Computed values

Within PBEsol, a sheet of BN (+2% biaxial strain in its plane) is found to have a calculated lowest direct band-gap energy E_dir of 4.483 eV.
An atomically thin sheet of WZrS4 was studied in PBEsol, where its E_vac − EF equals 6.08 eV.
Within MACE-MPA-0 (machine-learned potential), KLaHf2S6 [P4/mmm] (remark: doubtful: the cell is unstable against strain in DFT) is found to have a bulk elastic modulus of 66 GPa.
AlGa2PAs2 [Imm2] was studied in PBEsol, where its bulk elastic modulus equals 74 GPa.
In2GeSiO7 [Cm] (+2% biaxial strain in the (001) plane, other dimensions held) was studied in PBE+D3(BJ), where its calculated energy gap equals 2.24 eV.
ScSn2BiO6 [Imm2] was studied in PBE, where its volume equals 15.4 Å³/atom.
Within PBE, Pr2Ni7P4 [Pmn21] is found to have a lattice parameter a of 3.768 Å, a length of lattice vector b of 9.259 Å and a c-axis lattice parameter of 10.48 Å. When it is measured, a = 3.773, b = 9.239, c = 10.434 Å (diffraction, on the paper's own axes).
ordered CuAl0.5Ga0.5O2 [P-3m1] was studied in PBE, where its shear modulus (VRH average) equals 67.83 GPa, its VRH-averaged elastic modulus E equals 178.1 GPa, its elastic modulus C11 equals 250.4 GPa, its elastic modulus C12 equals 77.32 GPa and its elastic modulus C13 equals 88.38 GPa.
Fe2CoNi2 [I4mm] (-1.2% uniaxial strain along [001]) was studied in PBEsol, where its total magnetic moment per atom equals 1.51 μB per atom.
BiSbSe3 [R3m] was studied in LDA, where its volume equals 26.8 Å³/atom.
Within PBEsol, an atomically thin sheet of ordered NbSe1.5S0.5 (+2.25% biaxial strain in its plane) is found to have a mean nearest-neighbour (NN) spacing of 2.530 Å, a vertical distance between the top and bottom atoms of 3.350 Å, a min. Se–1NN distance of 2.598 Å and a longest Se–neighbour distance in the first coordination sphere of 2.626 Å.
gray Se (+3% biaxial strain in the (0001) plane) was studied in LAK, where its calculated lowest direct band-gap energy E_dir equals 1.756 eV. In experiments on unstrained Se (P3221), the smallest direct gap is 1.95 eV (at an unstated temperature).
Within PBEsol, NaCl-type RbBr (+3% biaxial strain in the (110) plane, other dimensions held) is found to have an average electron effective mass of 0.37 m_0.
Within PBE, LiCoPO4 [Pnma] (+3% uniaxial strain along [010], other dimensions held) is found to have a total magnetic moment per atom of 0.43 μB per atom. Experiment gives unstrained LiCoPO4 (olivine, orthorhombic, Pnma) a saturation moment per atom of 0.5143 μB (along b, pulsed-field magnetization).
Within PBE, Pt2Cu2InAl [P-6m2] is found to have a lattice parameter a of 4.332 Å, a c-axis lattice parameter of 5.539 Å, a ρ_calc of 12.16 g/cm^3 and a mean nearest-neighbour (NN) spacing of 2.563 Å.
Within PBE+D3(BJ), Bi2O2Se [I4/mmm] (+3% uniaxial strain along [001]) is found to have a strain energy of 5.455 meV per atom and a longitudinal stress in uniaxial tension (+) or compression (−) of 3.072 GPa.
ordered BaZr0.5Ti0.5O3 [Pmm2] was studied in PBEsol, where its longest O–neighbour distance in the first coordination sphere equals 2.120 Å.
Within PET-OMAD-S (machine-learned potential), ordered Ge0.1Si0.9 [R3m] (-2.25% biaxial strain in the (0001) plane, other dimensions held) is found to have a strain energy of 14.26 meV per atom and an average of the two in-plane principal stresses (tension taken as positive) of -5.260 GPa.
Within SCAN, ScTiAl2O6 [R3] is found to have a mean density of states in a window of roughly ±0.2 eV centred on EF of 0.441 states/eV per atom, a spin polarisation of the electronic states near the Fermi level of 100 % and a maximum local spin moment of 0.885 μ_B.
Within PBE, TiWO5 [I4mm] (remark: doubtful: it includes the strain energy of another functional's geometry) is found to have an E_f of -2.42 eV per atom.
Within PBE, Li2NiCo3O8 [R3m] is found to have an E_f of -1.21 eV per atom.
CsI [Fm-3m] was studied in r2SCAN, where its volume equals 59.2 Å³/atom. In the lab, CsI (Pm-3m) shows a volume of 47.62 Å³/atom (diffraction).
Within BLYP, a sheet of Sn2VSe6 is found to have an E_vac − EF of 5.40 eV.
CuFe7C2 [P4/mmm] (-1% biaxial strain in the (001) plane) was studied in LDA, where its lattice parameter a equals 5.141 Å, its c-axis lattice parameter equals 3.710 Å, its ρ_calc equals 8.105 g/cm^3, its mean nearest-neighbour (NN) spacing equals 1.972 Å, its min. Fe–1NN distance equals 1.808 Å and its longest Fe–neighbour distance in the first coordination sphere equals 2.597 Å.
Within LDA, GaAl5P3As3 [P3m1] (+1% biaxial strain in the (0001) plane) is found to have a volume of 21.4 Å³/atom.
Ge2Si [I-4m2] (+2% biaxial strain in the (110) plane) was studied in LDA, where its volume equals 22.1 Å³/atom.
TaSe2 [P63/mmc] was studied in optB88-vdW, where its E_f equals -0.84 eV per atom.
Within PBE, NbRuB [P-62m] (+3% uniaxial strain along [11-20]) is found to have a mean density of states in a window of roughly ±0.2 eV centred on EF of 0.668 states/eV per atom and a longitudinal stress in uniaxial tension (+) or compression (−) of 9.207 GPa.
Within RPBE, AuCuSn2 [Pnnm] (+2% uniaxial strain along [010], other dimensions held) is found to have a mean density of states in a window of roughly ±0.2 eV centred on EF of 0.329 states/eV per atom.
Within HSE06@PBE, an atomically thin sheet of ordered Hf0.5Zr0.5S2 (+0.8% uniaxial strain along a shortest lattice vector) is found to have a calculated lowest direct band-gap energy E_dir of 2.116 eV.
Pb5CdTe6 [C2/m] was studied in GFN1-xTB (tight binding), where its bulk elastic modulus equals 73 GPa.
Tl2SrPbI6 [C2/m] (-1.5% biaxial strain in the (001) plane) was studied in PBEsol, where its orientationally averaged effective hole mass (harmonic average) equals 1.410 m_0, its strain energy equals 1.422 meV per atom and its average of the two in-plane principal stresses (tension taken as positive) equals -0.441 GPa.